First-principles data

With rVV10, we obtain for a freestanding sheet of PbAt2 (two layers, parallel, At over a deeper At) a calculated lowest direct bandgap of 1.749 eV.
Calculations on MgSnN2 [Cm] with r²SCAN yield an electron effective mass m* of 0.15 m0.
With PBEsol, we obtain for rutile tungsten dioxide [P4_2/mnm] a compression modulus of 314 GPa.
With LDA, we obtain for CoFeAl4 [P4/mmm] (remark: doubtful: it includes the strain energy of another functional's geometry) a formation energy per atom of -0.45 eV per atom.
With PET-OMAD-S (machine-learned potential), we obtain for HfZrNb4N2 [P2_1/m] (2 + 2 superlattice) a volume of 14.8 Å^3/atom.
Calculations on SrCaAu2Zn2 [Pmc2_1] (1 + 1 superlattice) with r²SCAN yield a volume of 22.4 Å^3/atom.
Calculations on Ba2PtAu [R3m] with PET-OMat-S (machine-learned potential) yield a stiffness matrix element C44 of 3.39 GPa, a maximum phonon frequency at Γ (simulation cell) of 124.4 cm⁻¹, a Hill-averaged Poisson ratio of 0.285, a longitudinal sound velocity vl (polycrystalline) of 1.880 km s⁻¹, a polycrystalline transverse sound velocity of 1.030 km s⁻¹ and a Debye temperature from elastic constants of 99.15 K.
With MACE-MPA-0 (machine-learned potential), we obtain for TiIr2 [C2/m] a volume of 14.7 Å^3/atom.
Calculations on CuInSeS [Pmm2] (1 + 1 superlattice) with r²SCAN yield a formation energy per atom of -0.60 eV per atom.
Calculations on D022 niobium trialuminide [I4/mmm] with r²SCAN yield a unit-cell parameter a of 3.834 angstrom, a c-axis length of 8.578 angstrom, a ρ_calc of 4.579 g/cm³, an avg. NN distance rNN of 2.711 angstrom and an average distance between Al and its 12 nearest neighbours of 2.821 angstrom. Experiment gives it a = 3.845, c = 8.601 Å (D0_22). Experiment gives NbAl3 (DO22, I4/mmm) a density of 4.5 g/cm³ (approximate).
With PBEsol+DMFT, we obtain for Co10CuPd [P-6m2] (1 + 1 superlattice) a highest long-lived on-site d-electron moment in the paramagnetic (PM) phase of 0.941 μ_B, an instantaneous d-shell moment (maximum over sites) of 1.663 μ_B and a quasiparticle mass enhancement factor m*/mb of 2.153.
With PBEsol, we obtain for B2AsP [Pmc2_1] a harmonic average of the effective mass of holes over crystal directions of 0.325 m0.
With PBEsol+DMFT, we obtain for niobium diboride [R-3m] a highest long-lived on-site d-electron moment in the paramagnetic (PM) phase of 0.009 μ_B, an instantaneous d-shell moment (maximum over sites) of 1.677 μ_B and a quasiparticle mass enhancement factor m*/mb of 1.063.
With r²SCAN, we obtain for NbPt3 [I4/mmm] a ρ_calc of 18.00 g/cm³, an avg. NN distance rNN of 2.788 angstrom, a unit-cell parameter a of 3.943 angstrom, a c-axis length of 8.046 angstrom and an average distance between Pt and its 12 nearest neighbours of 2.807 angstrom.
Calculations on CdTi2Si [R-3m] with WC (remark: doubtful: it includes the strain energy of another functional's geometry) yield a formation energy per atom of -0.12 eV per atom.
Calculations on NbPtGe [Pnma] with r²SCAN yield a volume of 16.0 Å^3/atom.
Calculations on Hf2CuPd [P4mm] (1 + 1 superlattice) with rSCAN yield a density of electronic states g(E) within roughly 0.4 eV on either side of the Fermi level of 0.495 states/eV per atom.
With PBEsol, we obtain for MgLa2CoCd [P4/mmm] a unit-cell parameter a of 5.101 angstrom, a c-axis length of 5.060 angstrom, a ρ_calc of 5.971 g/cm³, an avg. NN distance rNN of 2.751 angstrom and an average distance between La and its 2 nearest neighbours of 2.551 angstrom.
With PBEsol, we obtain for Ti2TaWMo2Co2 [Pmm2] (1 + 1 superlattice) a ρ_calc of 11.05 g/cm³, an avg. NN distance rNN of 2.639 angstrom, a unit-cell parameter a of 3.156 angstrom, a lattice parameter b of 4.262 angstrom, a c-axis length of 8.608 angstrom and an average distance between W and its 14 nearest neighbours of 2.826 angstrom.
Calculations on Sc2MnFeCoAl [P2_1/m] (1 + 1 superlattice) with rMS-RPBEl yield a calculated bandgap energy of 0.00 eV.
Calculations on BaSrFeRuO6 [R-3m] (2 + 2 superlattice) with r²SCAN yield a maximum spin magnetic moment on a single atom of 3.999 μ_B.
With PET-MAD-S 1.6 (machine-learned potential), we obtain for Ca2AgMg [P2_1/m] a volume of 29.1 Å^3/atom.
With PBEsol, we obtain for KGdS2 [R-3m] a unit-cell parameter a of 4.040 angstrom, a c-axis length of 21.74 angstrom, a ρ_calc of 4.223 g/cm³, an avg. NN distance rNN of 2.864 angstrom and an average distance between S and its 3 nearest neighbours of 2.762 angstrom. When it is measured, a = 4.072 Å (X-ray diffraction).
With LAK, we obtain for Ti4GeC2P [P-6m2] a density of electronic states g(E) within roughly 0.4 eV on either side of the Fermi level of 0.371 states/eV per atom.
With HISS, we obtain for C15 HfCr2 a calculated bandgap energy of 0.00 eV.
Calculations on Co2InS2 [I4/mmm] with SevenNet-0 (machine-learned potential) yield a stiffness matrix element C44 of 12.75 GPa, a maximum phonon frequency at Γ (simulation cell) of 323.3 cm⁻¹, a Hill-averaged Poisson ratio of 0.352, a longitudinal sound velocity vl (polycrystalline) of 3.395 km s⁻¹, a polycrystalline transverse sound velocity of 1.621 km s⁻¹ and a Debye temperature from elastic constants of 207.7 K.
With optB88-vdW, we obtain for Zr4CoPt [I422] (remark: doubtful: it includes the strain energy of another functional's geometry) a formation energy per atom of -0.54 eV per atom.
With r²SCAN, we obtain for TaVPd [P4mm] (1 + 1 superlattice) a formation energy per atom of -0.21 eV per atom.
Calculations on TaWCo8Cu2 [P-4m2] (1 + 1 superlattice) with PET-OMat-S (machine-learned potential) yield a Hill-averaged shear modulus GH of 79.21 GPa, an E_VRH of 208.8 GPa, a Hill-averaged Poisson ratio of 0.318, a longitudinal sound velocity vl (polycrystalline) of 5.117 km s⁻¹, a polycrystalline transverse sound velocity of 2.643 km s⁻¹ and a Debye temperature from elastic constants of 387.4 K.
With TM, we obtain for Ti2SeS [P-6m2] (2 + 2 superlattice) a volume of 15.7 Å^3/atom.
With r²SCAN, we obtain for Mo2NiPt [P2/m] (2 + 2 superlattice) a volume of 14.1 Å^3/atom.
With r²SCAN, we obtain for NiPtAu2Ag4 [Pc] (2 + 2 superlattice) a ρ_calc of 13.80 g/cm³, an avg. NN distance rNN of 2.770 angstrom, a unit-cell parameter a of 9.470 angstrom, a lattice parameter b of 5.638 angstrom, a c-axis length of 4.931 angstrom and a cell angle beta (conventional cell) of 99.59 deg.